Simulation summary

formula; space group; system; functional; remark; result; lab value
KRe2S6; Fd-3m; -; PW91; -; average DOS within approximately ±0.4 eV of the Fermi level 0.899 states/eV per atom; -
fluorite-type ScH2; No. 225; biaxial ε∥ = +2%, (001) plane; r2SCAN meta-GGA; -; "D_calc 2.798 g/cm^3; ⟨dNN⟩ 2.085 Å; minimum distance from H to its nearest neighbors 2.085 Å; distance from hydrogen to the furthest atom in its first coordination sphere 2.085 Å; (001) out-of-plane strain -1.325 %"; unstrained ScH2 (CaF2 type, Fm-3m): density 2.851 g/cm³ (298 K)
LiAuS; No. 70; -; MACE-MPA-0 (machine-learned potential); -; volume 19.7 A^3/atom; volume 18.69 Å³/atom (153 K, diffraction)
MoReS4; No. 8; -; DFT-LDA; -; average DOS within approximately ±0.2 eV of the Fermi level 0.437 states/eV per atom; -
Ge5Si3C2; No. 160; biaxial ε∥ = +3%, (0001) plane; MACE-MPA-0 (machine-learned potential); -; volume 18.4 A^3/atom; -
cubic SrTiO3; No. 221; -3% equibiaxial strain in (111), other strain components zero; PET-OMAD-S (machine-learned potential); -; lowest zone-centre optic mode frequency (negative when imaginary) 104.8 cm-1; -
ZnSiN2; No. 156; -; MACE-MPA-0 (machine-learned potential); without LO-TO splitting; ω_max(Γ) 963 cm-1; -
TiAg; No. 129; same cell size and shape as TiCd; r2SCAN meta-GGA; -; average DOS within approximately ±0.2 eV of the Fermi level 0.664 states/eV per atom; -
Na2BiNbO6; R3; -; vdW-DF-C09; -; hole effective mass (harmonic mean over directions) 6.258 mₑ; -
Co2MoVP4; P-6m2; +3% uniaxial strain along [0001]; DFT (PBE); -; volume 13.2 A^3/atom; -
In4AlN5; I4/mmm; -; r2SCAN meta-GGA; -; lowest zone-centre optic mode frequency (negative when imaginary) -263.0 cm-1; -
wurtzite CdSe; -; -; PET-OMat-S (machine-learned potential); without LO-TO splitting; ω_max(Γ) 175 cm-1; -
SnSi3C4; Amm2; +1.6% uniaxial strain along [100]; r2SCAN meta-GGA; -; volume 11.8 A^3/atom; -
V4N; No. 221; -; DFT (PBEsol); -; average DOS within approximately ±0.2 eV of the Fermi level 1.243 states/eV per atom; -
anti-CdI2-type Ta2C; -; biaxial ε∥ = +1%, (0001) plane; PW91; doubtful; average electron speed at the Fermi level 4.032 10⁵ m/s; -
Mg2Pb; No. 225; +2% [110] uniaxial strain; PET-OMat-S (machine-learned potential); -; volume 27.8 A^3/atom; unstrained Mg2Pb (Fm-3m): volume 26.62 Å³/atom (diffraction)